[HSE] tetragonal SrCu2O2 [I4_1/amd]: atomic volume = 14.8 Å³/atom
[r²SCAN] cubic PrTh31 [Pm-3m], non-spin-polarized: atomic volume = 32.3 Å³/atom
[r2SCAN+rVV10] orthorhombic cesium lead iodide dibromide [Pnma]: atomic volume = 39.5 Å³/atom
[r2SCAN+rVV10] Sc3SbTe2 [Cmcm]: atomic volume = 25.5 Å³/atom
[r²SCAN] monoclinic KCo2Se3 [P2_1/m]: atomic volume = 22.0 Å³/atom
[r2SCAN+rVV10] orthorhombic Li2CdSnSe4 [Pna2_1]: atomic volume = 26.0 Å³/atom [expt.: volume 25.80 Å³/atom (293 K, diffraction)]
[HSE] zircon-type yttrium vanadate: atomic volume = 13.2 Å³/atom [expt.: volume 13.28 Å³/atom (diffraction)]
[r2SCAN+rVV10] rhombohedral ordered SrSe0.5S0.5 [R-3m]: atomic volume = 28.8 Å³/atom
[r2SCAN+U+rVV10] monoclinic Mg3FeO4 [C2/m]: atomic volume = 9.5 Å³/atom
[r²SCAN] trigonal LaMgAuP2 [P3m1]: atomic volume = 21.8 Å³/atom
[r²SCAN] hexagonal TlSc3N2 [P6_3/mmc]: atomic volume = 15.2 Å³/atom
[rev-vdW-DF2] rhombohedral LiTbS2 [R-3m]: atomic volume = 20.2 Å³/atom